1. Bi4ZnMgO12 (space group #6): MACE-MPA-0 (machine-learned potential) cell volume per atom 14.1 Å³/atom
2. Ga2NP(11-20) (space group #156), 5.3 Å film: PBE electron affinity (EA) 4.44 eV
3. TaVC (space group P3m1), (11-20) surface, 4.5 Å film: PBEsol work function 3.78 eV
4. 2H-WS2 (space group P63/mmc), sheet, 3 layers: rev-vdW-DF2 ionization potential 5.43 eV; vs experiment: WS2 (R3m): ionisation energy = 5.74 eV (film, 1 layer)
5. WAsBr (space group Pm), sheet, 1 layer: rev-vdW-DF2 cleavage energy 0.66 J/m²
6. SnGeS2Se2 (space group #6): vdW-DF-cx (remark: doubtful: the gap is so narrow that the bands may be inverted) hole effective mass (harmonic mean over directions) 0.538 m0
7. Si3Ge5 (space group #8): r2SCAN cell volume per atom 22.6 Å³/atom
8. rhombohedral aluminum carbide (space group #166), substitutional Hg on the Al site (site 1 of 2), 1 in 16: PBEsol computed largest spacing between adjacent energy levels near the Fermi level 0.526 eV, computed ε(lowest unoccupied) − ε(highest occupied) 0.000 eV; vs experiment: undoped Al4C3 (R-3m): band gap = 3.0 eV (approximate value)
9. Al2NP (space group P3m1), (11-20) surface, 5.2 Å film: PBE surface energy γ 0.67 J/m²
10. ZnMg5O6(100) (space group #12), 6.3 Å film: PBEsol electron affinity (EA) 2.05 eV
11. cadmium chloride (space group #166), isolated sheet, 3 layers: PBEsol+D3(BJ) electron affinity (EA) 4.44 eV
12. Sn3GeO8 (space group #47), neutral O vacancy defect (site 1 of 4), 24-atom cell: r2SCAN mean radial displacement of the defect's first coordination shell (positive outward) -0.111 Å, maximum atomic displacement in the host lattice 0.696 Å
13. SnGeSeTe (space group #160): PET-OMAD-S (machine-learned potential) (remark: without LO-TO splitting) ω_max(Γ) 164 cm-1
14. AlInTi4C2 (space group #187), neutral Al vacancy defect, under -1.5% of biaxial strain in the (0001) plane, 32-atom cell, from the pure elements: PET-OMAD-S (machine-learned potential) defect formation enthalpy ΔH_f 2.53 eV
15. TaNbN2 (space group P-6m2), neutral Nb vacancy, 36-atom cell, from the pure elements: PBE defect formation enthalpy ΔH_f 3.46 eV
16. silica (space group #33): PBEsol lattice parameter a 5.104 Å, c-axis lattice parameter 5.059 Å, density 2.186 g/cm3, avg. NN distance r_NN 1.620 Å, minimum interatomic distance 1.619 Å; vs experiment: SiO2 (α tridymite, C2/c): density = 2270 kg/m³
17. SnSi2CGe2 (space group #1), substitutional Al on the Sn site (next to 2 C and 2 Ge), 1 in 6: LDA electronic density of states near the Fermi level (within about 0.4 eV) 0.132 states/eV per atom
18. InSc3N4 (space group #166), substitutional Ge on the In site, 1 in 4: PBEsol lattice parameter a 3.183 Å, c-axis lattice parameter 30.94 Å, average distance from the impurity site to the 6 nearest atoms 2.134 Å, relative change in volume per atom -1.968 %
19. RhNiAl2 (space group P4/mmm), (110) surface, 8.3 Å film: PBEsol electronic density of states near the Fermi level (within about 0.2 eV) 0.464 states/eV per atom
20. alpha-titanium(0001), 20.4 Å film: LDA surface energy γ 2.23 J/m²; vs experiment: Ti (P63/mmc): mean surface energy = 1.7 J/m²
21. C40 tungsten disilicide(0001), 8.8 Å film: r2SCAN work function 4.19 eV; vs experiment: WSi2 (I4/mmm): work function = 4.7 eV (approximate mid-value of reported values)
22. hexagonal-diamond germanium(11-20) (space group #194), 8.0 Å film, hydrogen-capped: HSE06 ionization potential 5.05 eV
23. L11 PtCu (space group R-3m), (11-20) surface, 8.1 Å film: PBEsol computed electronic band gap 0.00 eV
24. Al3PAs2(11-20) (space group #156), 7.9 Å film: PBE+D3 (remark: doubtful: it includes the strain energy of another functional's geometry) surface energy γ 0.92 J/m²